DFT results

Task: estimate the rev-vdW-DF2 result for the (110) surface of chalcopyrite MgSiN2 in I-42d (6.5 Å film).
Answer: electron affinity 3.2 eV

Task: estimate the RPBE result for the (100) orthorhombic zirconium titanate surface in Pmma (t_film = 3.9 Å).
Answer: electron affinity 4.1 eV

Task: estimate the SCAN result for an ultrathin sheet of trigonal Pt₂HfS₆ in P3̄1m (2-layer).
Answer: electron affinity 4.7 eV

Q: What does PBEsol give for the (112̄0) rhombohedral scandium aluminate surface in R3c (t_film = 5.1 Å)?
A: The electron affinity is 2.9 eV.

Q: What does RPBE give for the (112̄0) trigonal PbSn₂SeTe₂ surface in P3m1 (t_film = 6.6 Å)?
A: The electron affinity is 3.9 eV.

Task: estimate the PBE result for the (001) orthorhombic lead fluoride surface (t_film = 7.8 Å).
Answer: electron affinity 2.2 eV

Q: What does LDA give for an ultrathin sheet of orthorhombic SnTiF₈ in Cmmm (2-layer)?
A: The electron affinity is 7.1 eV.

Task: estimate the PBE+D3(BJ) result for an ultrathin sheet of beta-indium monoselenide (3-layer).
Answer: electron affinity 4.7 eV
As measured, InSe (layered, R3m) has an electron affinity of 4.45 eV (few layers).